First-principles data

LiNbO3-type ZnGeO3 was studied in PBEsol (remark: doubtful), where its directional harmonic mean hole mass ⟨1/m_h*⟩⁻¹ equals 2.504 m_e.

Within rMS-RPBEl, a 2D sheet of triclinic CoAuF6 (P-1, triclinic) (3-layer) is found to have a net magnetic moment μ of 0.50 μB per atom.

the rhombohedral TlLaSeTe(11-20) surface (R3m, rhombohedral) (11.2 Å thin film) was studied in LDA, where its electron affinity equals 3.36 eV.

the tetragonal In2PtRhBa(100) surface (P4/nmm, tetragonal) (4.6 Å thin film) was studied in optB88-vdW, where its density of states within about 0.2 eV of the Fermi energy equals 0.541 states/eV per atom.

Measurements on undoped Ag2GeS3 (Cmc21) find a band gap of 2.04 eV (powder, UV-vis diffuse reflectance). Within DD-RSH-CAM, Se substituting for S (next to 1 Ge) in Ag2GeS3 (Cmc21) (1 in 24) is found to have a calculated largest energy gap near the Fermi level of 2.046 eV and a calculated gap between the highest occupied and lowest unoccupied levels of 2.046 eV.

Se substituting for O (3-fold site) in monoclinic RbH3O2 (Cc, monoclinic) (sublattice concentration 1/12) was studied in r2SCAN, where its substitutional energy equals 2.27 eV.

Within r2SCAN, the tetragonal Ru2SrGe2(101) surface (I4/mmm, tetragonal) (7.9 Å thin film) is found to have an E_vac − E_F of 4.49 eV.

V substituting for W (site 2 of 2) in Ta2W3C5 (Cm) (1 in 9) was studied in r²SCAN+SOC, where its density of states within about 0.4 eV of the Fermi energy equals 0.531 states/eV per atom.